Simulation summary

When Sc4GaN5 (I4/mmm, #139) is calculated with PET-OMAD-S (machine-learned potential), the C44 is 162.1 GPa, the VRH Poisson's ratio is 0.187, the polycrystalline longitudinal elastic wave velocity vl is 9.038 km/s, the transverse wave speed cT in a polycrystalline solid is 5.609 km/s and the Debye temperature from elastic constants is 831.6 K.
We ran MACE-MPA-0 (machine-learned potential) on CaMgNb2P4 (P4/mmm) and found that its C44 is 38.92 GPa, its VRH Poisson's ratio is 0.255, its polycrystalline longitudinal elastic wave velocity vl is 6.150 km/s, its transverse wave speed cT in a polycrystalline solid is 3.526 km/s and its Debye temperature from elastic constants is 442.9 K.
We ran PBE+D3 on LiCaGaAs2 (P3m1, #156) (remark: doubtful) and found that its C44 is 33.56 GPa, its VRH Poisson's ratio is 0.229, its polycrystalline longitudinal elastic wave velocity vl is 4.733 km/s, its transverse wave speed cT in a polycrystalline solid is 2.805 km/s and its Debye temperature from elastic constants is 334.8 K.
We ran PET-OMat-S (machine-learned potential) on BaCa2Bi2 (P-3m1, #164) and found that its C44 is 19.33 GPa.
When LiMg2Ga (Fm-3m, #225) is calculated with DFT-PBE, the C44 is 35.89 GPa, the VRH Poisson's ratio is 0.283, the polycrystalline longitudinal elastic wave velocity vl is 4.913 km/s, the transverse wave speed cT in a polycrystalline solid is 2.705 km/s and the Debye temperature from elastic constants is 338.1 K.
When lutetium dihydride (LuH2) (Fm-3m, #225) (in the LaH2 lattice) is calculated with rev-vdW-DF2, the C44 is 21.71 GPa, the VRH Poisson's ratio is -0.030, the polycrystalline longitudinal elastic wave velocity vl is 2.674 km/s, the transverse wave speed cT in a polycrystalline solid is 1.918 km/s and the Debye temperature from elastic constants is 250.7 K.
We ran MACE-MPA-0 (machine-learned potential) on NbSiC2 (P6_3mc, #186) and found that its C44 is 42.95 GPa, its VRH Poisson's ratio is 0.323, its polycrystalline longitudinal elastic wave velocity vl is 6.355 km/s, its transverse wave speed cT in a polycrystalline solid is 3.250 km/s and its Debye temperature from elastic constants is 463.8 K.
We ran PET-OMat-S (machine-learned potential) on SbAgSn2Al2 (P-6m2, #187) and found that its C44 is 12.73 GPa, its VRH Poisson's ratio is 0.439, its polycrystalline longitudinal elastic wave velocity vl is 3.155 km/s, its transverse wave speed cT in a polycrystalline solid is 1.040 km/s and its Debye temperature from elastic constants is 123.7 K.
We ran PET-OMAD-S (machine-learned potential) on Ag9InGeBi (P3m1) and found that its C44 is 15.27 GPa.
We ran PET-OMat-S (machine-learned potential) on HgMnSSe (R3m) and found that its C44 is 1.24 GPa and its VRH Poisson's ratio is 0.308.
We ran PET-OMat-S+D3(BJ) (machine-learned potential) on Cs4MnAs2Cl12 (R-3m) and found that its C44 is 9.23 GPa.
When Pb2CGe (P-4m2, #115) is calculated with PET-OMAD-S (machine-learned potential), the C44 is 21.62 GPa.
When KLaSn2O6 (P4/mmm, #123) is calculated with MACE-MPA-0 (machine-learned potential), the C44 is 72.86 GPa.
When CaSrO4 (I422, #97) is calculated with MACE-MPA-0 (machine-learned potential), the C44 is 16.20 GPa and the VRH Poisson's ratio is 0.349.
We ran DFT-PBE on Hg2SSe (P3m1, #156) and found that its C44 is 11.92 GPa, its VRH Poisson's ratio is 0.360, its polycrystalline longitudinal elastic wave velocity vl is 2.971 km/s, its transverse wave speed cT in a polycrystalline solid is 1.388 km/s and its Debye temperature from elastic constants is 151.4 K.
When rutile (titania) is calculated with MACE-MPA-0 (machine-learned potential), the C44 is 108.9 GPa, the VRH Poisson's ratio is 0.278, the polycrystalline longitudinal elastic wave velocity vl is 9.019 km/s, the transverse wave speed cT in a polycrystalline solid is 5.003 km/s and the Debye temperature from elastic constants is 753.4 K. As measured, it has a C44 of 125 GPa (rutile, single crystal, 293 K), a Poisson's ratio of 0.28 (rutile), a longitudinal speed of sound of 9.26 km/s (Voigt-Reuss-Hill average of measured elastic constants), a transverse speed of sound of 5.4 km/s (rutile, single crystal) and a Debye temperature of 760 K (rutile).
When HfTaNb2N4 (R-3m) is calculated with MACE-MPA-0 (machine-learned potential), the C44 is 144.6 GPa.
We ran PET-OMat-S (machine-learned potential) on RhCu3 (R-3m) and found that its C44 is 55.02 GPa, its VRH Poisson's ratio is 0.323, its polycrystalline longitudinal elastic wave velocity vl is 5.095 km/s, its transverse wave speed cT in a polycrystalline solid is 2.607 km/s and its Debye temperature from elastic constants is 374.0 K.
We ran MACE-MPA-0 (machine-learned potential) on SnAl2SiO6 (R3, #146) and found that its C44 is 37.00 GPa, its VRH Poisson's ratio is 0.341, its polycrystalline longitudinal elastic wave velocity vl is 7.260 km/s, its transverse wave speed cT in a polycrystalline solid is 3.565 km/s and its Debye temperature from elastic constants is 549.4 K.
We ran SevenNet-l3i5 (machine-learned potential) on CsScF4 (I-4m2, #119) (in the CsGaF4 lattice) and found that its C44 is 6.72 GPa, its VRH Poisson's ratio is 0.324, its polycrystalline longitudinal elastic wave velocity vl is 2.708 km/s, its transverse wave speed cT in a polycrystalline solid is 1.383 km/s and its Debye temperature from elastic constants is 165.4 K.
When NaHgSb (P6_3/mmc, #194) is calculated with PET-MAD-S 1.6+D3(BJ) (machine-learned potential), the C44 is 7.90 GPa, the VRH Poisson's ratio is 0.304, the polycrystalline longitudinal elastic wave velocity vl is 2.753 km/s, the transverse wave speed cT in a polycrystalline solid is 1.460 km/s and the Debye temperature from elastic constants is 158.9 K.
When TaSiC2 (P3m1) is calculated with PET-OMAD-S (machine-learned potential), the C44 is 55.14 GPa.
When MgCd2Zn3O6 (P3m1, #156) is calculated with MACE-MPA-0 (machine-learned potential), the C44 is 22.93 GPa, the VRH Poisson's ratio is 0.376, the polycrystalline longitudinal elastic wave velocity vl is 5.161 km/s, the transverse wave speed cT in a polycrystalline solid is 2.303 km/s and the Debye temperature from elastic constants is 322.6 K.
When ZrWSe8 (P422) is calculated with PET-OMat-S (machine-learned potential), the C44 is 26.90 GPa.
When LiAgPtSn (F-43m, #216) is calculated with DFT-PBEsol, the C44 is 59.80 GPa and the VRH Poisson's ratio is 0.419.
We ran SevenNet-0 (machine-learned potential) on Ru2Co3Ag5 (P-6m2) and found that its C44 is 20.94 GPa, its VRH Poisson's ratio is 0.371, its polycrystalline longitudinal elastic wave velocity vl is 4.266 km/s, its transverse wave speed cT in a polycrystalline solid is 1.929 km/s and its Debye temperature from elastic constants is 261.6 K.
We ran PET-OMat-S (machine-learned potential) on NaCuS (P4/nmm) and found that its C44 is 26.67 GPa, its VRH Poisson's ratio is 0.278, its polycrystalline longitudinal elastic wave velocity vl is 4.659 km/s, its transverse wave speed cT in a polycrystalline solid is 2.583 km/s and its Debye temperature from elastic constants is 333.8 K.
We ran PET-OMat-S (machine-learned potential) on HfSiC2 (P3m1, #156) and found that its C44 is 19.96 GPa and its VRH Poisson's ratio is 0.354.
We ran DFT-PBE on gamma-CuBr (F-43m) and found that its C44 is 17.37 GPa, its VRH Poisson's ratio is 0.375, its polycrystalline longitudinal elastic wave velocity vl is 3.405 km/s, its transverse wave speed cT in a polycrystalline solid is 1.524 km/s and its Debye temperature from elastic constants is 178.2 K. Experimentally, it has a C44 of 14.7 GPa, a longitudinal speed of sound of 3.33 km/s (single crystal, low temperature, resonant Brillouin scattering) and a Debye temperature of 207 K (300 K).
We ran SevenNet-l3i5 (machine-learned potential) on Sn2Si3Ge5 (R3m, #160) and found that its C44 is 18.87 GPa.
We ran MACE-MPA-0 (machine-learned potential) on bismuth oxyselenide (Bi2O2Se) (I4/mmm, #139) and found that its C44 is 4.06 GPa.
We ran GFN1-xTB (tight binding) on Ti4VN5 (R-3m, #166) and found that its C44 is 103.6 GPa, its VRH Poisson's ratio is 0.311, its polycrystalline longitudinal elastic wave velocity vl is 7.708 km/s, its transverse wave speed cT in a polycrystalline solid is 4.037 km/s and its Debye temperature from elastic constants is 655.1 K.